First-principles data

DD-r2SCANH with spin-orbit coupling run on Ba5Ta4O15 [P-3m1] finished: theoretical band gap Eg = 5.37 eV [measured: band gap 3.9 eV (layered perovskite type, powder)]
DFT-r2SCAN run on Ti3Al2O [P4132] finished: shear modulus = 112 GPa, Young's modulus = 271 GPa
AFQMC on the volume (with the RPA's size correction) run on chalcopyrite BeGeP2 finished: AFQMC bulk modulus = 95.1 GPa, volume from auxiliary-field quantum Monte Carlo = 17.32 Å^3/atom, volume correction ΔV/V from AFQMC = -0.9 %
r2SCAN+rVV10 run on Zr4AsTe5 [C2/m, No. 12] finished: heat of formation = -1.07 eV atom⁻¹
r2SCAN+rVV10 run on Rb2LiNbS4 [Fddd, No. 70] finished: shear modulus = 9 GPa, Young's modulus = 23 GPa
DFT-r2SCAN run on CaAgF5(011) slab [P-1, No. 2] finished: γ_surf = 0.26 J/m²
r2SCAN+rVV10 run on YBi2Cu2O4Se2 [I4/mmm] finished: mass density = 7.78 g/cm^3, signed distance to the hull of all other phases (positive above) = -61 meV per atom, cohesion energy = 4.69 eV atom⁻¹, DOS at the Fermi level = 0.20 per eV per atom
DFT-r2SCAN run on Sr4PbO6(11-20) slab [R-3c, No. 167] finished: γ_surf = 0.80 J/m²
DFT-r2SCAN run on Gd2ZrO5 [Cmcm, No. 63] finished: E(lowest non-altermagnetic order) − E(lowest altermagnetic order) = -3.6 meV per magnetic atom
r2SCAN+rVV10 run on ZrIrBi [F-43m, No. 216] finished: heat of formation = -0.78 eV atom⁻¹
DFT-r2SCAN run on SrCa(O2)2 [C2, No. 5] finished: mass density = 3.83 g/cm^3, signed distance to the hull of all other phases (positive above) = 18 meV per atom, cohesion energy = 4.65 eV atom⁻¹
DFT-r2SCAN run on La3Ge2Si2(11-2) slab [C2/m, No. 12] finished: workfunction = 3.60 eV
HSE06+D3 run on Ag2Al2Te3S [C2] finished: cell volume per atom = 26.7 Å^3/atom
r2SCAN+rVV10 run on K2NiF4-type Ba2PbO4 finished: magnetic moment per atom = 0.00 Bohr magnetons per atom
r2SCAN+U run on ZnCrF5 [C2/c] (remark: the magnetic order is undecided) finished: maximum on-site magnetic moment = 2.40 μ_B, magnetization = 0.41 T, min(E_non-FM) − EFM = 0.0 meV per magnetic atom
r2SCAN+rVV10 run on BeGeN2 [Pna21, No. 33] finished: magnetic moment per atom = 0.00 Bohr magnetons per atom
DFT-r2SCAN run on HfTa3Si2(010) slab [Fmm2, No. 42] finished: γ_surf = 2.92 J/m²
DFT-HSE06 run on CdCrO(PO4) [C2/c, No. 15] finished: theoretical Eg (direct) = 3.83 eV, mass density = 5.04 g/cm^3, signed distance to the hull of all other phases (positive above) = 39 meV per atom
DFT-HSE06 run on Ba2V2O7 [P-1, No. 2] finished: theoretical band gap Eg = 5.15 eV [measured: band gap 3.09 eV (powder, UV-visible absorption edge)]
r2SCAN+rVV10 run on KSrCl3(01-12) slab [R-3, No. 148] finished: γ_surf = 0.28 J/m²
DFT-r2SCAN run on CsSrH3 [Pm-3m, No. 221] (remark: the crystal is unstable) finished: reaction energy for H2 evolution = 0.81 eV per molecule
DFT-r2SCAN run on Sc2IrO6 [P42/mnm, No. 136] finished: maximum on-site magnetic moment = 1.10 μ_B, magnetization = 0.00 T, min(E_non-FM) − EFM = -67 meV per magnetic atom
DFT-r2SCAN run on Ta3V2B6 [Cmmm] finished: theoretical band gap Eg = 0.00 eV
DFT-r2SCAN run on Ti3Al5 [Pmmm, No. 47] finished: shear modulus = 87 GPa, Young's modulus = 210 GPa
DFT-HSE06 run on CsLiZnO2 [C2/c, No. 15] finished: theoretical Eg (direct) = 4.35 eV, theoretical E_gap with SO coupling = 4.35 eV
r2SCANh run on YS2 [C2/m, No. 12] finished: theoretical band gap Eg = 2.84 eV
r2SCAN+rVV10 run on AgCdGaTe3 [Cm] finished: bulk elastic modulus = 46 GPa
DFT-r2SCAN run on Li3Cu13 [Im-3m], (100) surface finished: γ_surf = 1.43 J/m²
DFT-r2SCAN run on Y2IrCu [P21/m, No. 11] finished: shear modulus = 27 GPa, Young's modulus = 73 GPa
r2SCAN+rVV10 run on olivine-type Cd2GeO4(301) slab [Pnma, No. 62] finished: γ_surf = 1.04 J/m²
DFT-r2SCAN run on Sr10O(PO4)6 [P3] finished: heat of formation = -3.14 eV atom⁻¹
r2SCAN+rVV10 run on Sc2GeTe4 [R-3m, No. 166] finished: bulk elastic modulus = 34 GPa